DFT results

formula & space group & functional & remark & volume per atom [Å³/atom] & observed \\
\hline
Ba$_{2}$B$_{6}$O$_{9}$(OH)$_{4}$ & P2$_{1}$ & rev-vdW-DF2 & - & 10 & volume = 9.86 Å³/atom (296 K, diffraction) \\
α-vanadia & - & BLYP & it relaxed far from the starting structure & 16 & volume = 12.65 Å³/atom (diffraction) \\
LuCd$_{4}$O(BO$_{3}$)$_{3}$ & Cm & DFT-PBE & - & 12 & volume = 11.77 Å³/atom (293 K, diffraction) \\
PdCrO$_{2}$ delafossite & - & HSEsol & - & 11 & - \\
vulcanite copper(II) telluride & - & revPBE+D3 & - & 20 & volume = 21.37 Å³/atom (diffraction) \\
rutile-type nickel difluoride & - & DFT-PBE & - & 12 & volume = 11.11 Å³/atom (diffraction) \\
PbVO$_{2}$(SeO$_{3}$)F & Pbca & HSEsol & - & 14 & volume = 14.46 Å³/atom (293 K, diffraction) \\
Ce$_{3}$Ga$_{3}$Ge$_{2}$O$_{10}$S$_{3}$ & P$\bar{6}$2c & BEEF-vdW & - & 16 & - \\